1. VPt2Se4Te2 (space group P-3m1), at 6 GPa: PBE+D3(BJ) lattice constant a 3.752 angstrom, unit-cell parameter c 14.80 angstrom, density ρ 9.317 g/cm^3, mean nearest-neighbour distance 2.550 angstrom, shortest Se nearest-neighbour distance 2.537 angstrom, distance from selenium to the furthest atom in its first coordination sphere 2.538 angstrom
2. HfZrSn2S8 (space group #6), biaxially strained by -2% in the (001) plane: PBE+D3(BJ) lattice constant a 8.381 angstrom, lattice parameter b 3.568 angstrom, unit-cell parameter c 8.817 angstrom, density ρ 4.830 g/cm^3, mean nearest-neighbour distance 2.531 angstrom, shortest S nearest-neighbour distance 2.510 angstrom
3. SbAl3N2P2 (space group #6), at 20 gigapascals: DFT (PBEsol) lattice constant a 4.912 angstrom, lattice parameter b 2.993 angstrom, unit-cell parameter c 6.836 angstrom, density ρ 4.840 g/cm^3, mean nearest-neighbour distance 1.966 angstrom, d_avg (Al site to first-shell neighbours) 1.835 angstrom
4. θ-Al2O3: DFT (PBE) lattice constant a 11.93 angstrom, lattice parameter b 2.941 angstrom, unit-cell parameter c 5.671 angstrom, density ρ 3.509 g/cm^3, mean nearest-neighbour distance 1.803 angstrom, conventional unit-cell parameter β 104.0 deg [experiment: a = 11.795, b = 2.91, c = 5.621 Å (powder, diffraction structure refinement, on the paper's own axes), density = 3600 kg/m³ (θ, approximate value)]
5. B2 IrAl (space group #221): DFT-LDA lattice constant a 2.978 angstrom, density ρ 13.78 g/cm^3, mean nearest-neighbour distance 2.579 angstrom, shortest Ir nearest-neighbour distance 2.579 angstrom, distance from iridium to the furthest atom in its first coordination sphere 2.579 angstrom [experiment: a = 2.977 Å (B2), density = 13.709 g/cm³ (X-ray)]
6. SiO2 (space group #15), biaxially strained by -1.5% in the (001) plane: DFT (PBE) lattice constant a 8.818 angstrom, lattice parameter b 4.925 angstrom, unit-cell parameter c 8.989 angstrom, density ρ 2.211 g/cm^3, mean nearest-neighbour distance 1.630 angstrom, shortest O nearest-neighbour distance 1.624 angstrom [experiment: unstrained SiO2 (amorphous, fused quartz fiber): density = 2.2 g/cm³]
7. CoNi3Ge4 (space group #6), -1% uniaxial strain parallel to [001]: DFT (PBEsol) lattice constant a 5.313 angstrom, lattice parameter b 3.403 angstrom, unit-cell parameter c 5.743 angstrom, density ρ 8.405 g/cm^3, mean nearest-neighbour distance 2.316 angstrom, shortest Ni nearest-neighbour distance 2.307 angstrom
8. Sc4IrPtGa2 (space group #166), biaxially strained by -0.8% in the (0001) plane: DFT (PBEsol) lattice constant a 4.584 angstrom, unit-cell parameter c 22.78 angstrom, density ρ 8.488 g/cm^3, mean nearest-neighbour distance 2.808 angstrom, shortest Sc nearest-neighbour distance 2.804 angstrom, distance from scandium to the furthest atom in its first coordination sphere 2.872 angstrom
9. Al3P2As (space group Imm2), +2.4% biaxial strain in the (001) plane: DFT-LDA lattice constant a 3.990 angstrom, lattice parameter b 11.96 angstrom, unit-cell parameter c 5.365 angstrom, density ρ 2.824 g/cm^3, mean nearest-neighbour distance 2.386 angstrom, shortest P nearest-neighbour distance 2.374 angstrom
10. Ti2HfCN2 (space group #71), at 8 gigapascals: DFT (PBE) lattice constant a 3.066 angstrom, lattice parameter b 4.388 angstrom, unit-cell parameter c 9.176 angstrom, density ρ 8.452 g/cm^3, mean nearest-neighbour distance 2.158 angstrom, shortest Ti nearest-neighbour distance 2.145 angstrom
11. Cu2SeSO8 (space group #38), biaxially strained by -1% in the (001) plane: DFT (PBEsol) lattice constant a 6.415 angstrom, lattice parameter b 5.330 angstrom, unit-cell parameter c 7.940 angstrom, density ρ 4.478 g/cm^3, mean nearest-neighbour distance 1.638 angstrom, shortest Se nearest-neighbour distance 1.656 angstrom
12. Y2Sc4AlN7 (space group #44), +2% uniaxial strain parallel to [100]: DFT (PBE) lattice constant a 3.298 angstrom, lattice parameter b 4.609 angstrom, unit-cell parameter c 22.64 angstrom, density ρ 4.657 g/cm^3, mean nearest-neighbour distance 2.252 angstrom, shortest N nearest-neighbour distance 2.160 angstrom
13. Fe3TlTe3 (space group #176), +2% uniaxial strain parallel to [0001]: DFT (PBEsol) lattice constant a 9.133 angstrom, unit-cell parameter c 4.229 angstrom, density ρ 8.205 g/cm^3, mean nearest-neighbour distance 2.660 angstrom, shortest Tl nearest-neighbour distance 3.392 angstrom, distance from thallium to the furthest atom in its first coordination sphere 3.465 angstrom [experiment: unstrained Fe3TlTe3 (P63/m): a = 9.35, c = 4.223 Å (diffraction)]
14. Pb2CdS2Se (space group #164): DFT (PBEsol) lattice constant a 4.103 angstrom, unit-cell parameter c 10.05 angstrom, density ρ 7.593 g/cm^3, mean nearest-neighbour distance 2.863 angstrom
15. Fe6TeSe5 (space group #146), at 2 gigapascals: DFT (PBE) lattice constant a 6.325 angstrom, unit-cell parameter c 17.89 angstrom, density ρ 6.894 g/cm^3, mean nearest-neighbour distance 2.462 angstrom, shortest Te nearest-neighbour distance 2.831 angstrom, distance from tellurium to the furthest atom in its first coordination sphere 2.831 angstrom
16. Zr2HfO6 (space group #164): DFT (PBE) lattice constant a 3.613 angstrom, unit-cell parameter c 8.851 angstrom, density ρ 7.583 g/cm^3, mean nearest-neighbour distance 2.209 angstrom, shortest O nearest-neighbour distance 2.202 angstrom, distance from oxygen to the furthest atom in its first coordination sphere 2.220 angstrom